Computed values

rev-vdW-DF2 run on Sb2S2Te in R3m finished: cell volume per atom = 26.7 A^3/atom
EAM (force field) run on Pt4Cu in I4/mmm finished: cell volume per atom = 14.2 A^3/atom
PET-OMAD-S (machine-learned potential) run on Sr2SbBr in I41/amd finished: Hill shear modulus = 19.28 GPa, modulus of elasticity (Hill average) = 46.94 GPa, c11 = 80.33 GPa, c12 = 9.50 GPa, c13 = 7.39 GPa, c33 = 47.44 GPa
vdW-DF-C09 run on Hf-Mg compound Hf3Mg2 in R-3m finished: formation energy = 0.22 eV atom⁻¹
r2SCAN run on In3GaTeS3 in Pm, +1% biaxial strain in the (001) plane finished: longest Ga bond length in the first coordination shell = 2.701 Å, lattice strain Δd/d_0 of the (001) planes = -0.332 %
PET-MAD-S 1.6 (machine-learned potential) run on scheelite-type LuVO4, (110) plane strained biaxially by -1% finished: cell volume per atom = 11.2 A^3/atom [measured: unstrained LuVO4 (I41/amd): volume 12.80 Å³/atom (298 K, diffraction)]
TM run on MnAlTe in F-43m (remark: not the ground state) finished: formation energy = 0.54 eV atom⁻¹
B1WC run on CdHgZn2Se4 in Cm, +2% uniaxial strain along [100] finished: theoretical band gap = 1.16 eV
PET-MAD-S 1.6 (machine-learned potential) run on BaLuF5 in P4/mmm finished: cell volume per atom = 13.7 A^3/atom
PBEsol run on Ba2Ca2As2O in I4/mmm finished: bulk modulus B_0 = 50 GPa
PBEsol run on Y3As2Bi in P-3m1, (0001) plane strained biaxially by +1.6% (remark: without LO-TO splitting) finished: top zone-centre optical mode = 195 cm⁻¹
SevenNet-0 (machine-learned potential) run on Ag2AlBO4 in I-4 finished: cell volume per atom = 11.3 A^3/atom